First-principles data

SnCSi4 in No. 1 / PBEsol / bulk modulus 101 GPa
Ga4PAs3 in P3m1, Al substituting for Ga (site 3 of 4), 1 in 16 / PBE / theoretical widest gap near the Fermi level 0.470 eV / theoretical gap between filled and empty levels 0.470 eV; vs experiment: Ga4PAs3 (alloy, F-43m): band gap = 1.72 eV (film, photoluminescence)
IrAl3 (11-20) in No. 166, film 5.8 angstroms in thickness / r2SCAN (remark: doubtful) / density of states within about 0.2 eV of the Fermi level 0.467 states/eV per atom
SrSiN2 in No. 64 / GLLB-SC / mean electron mass 0.44 m_e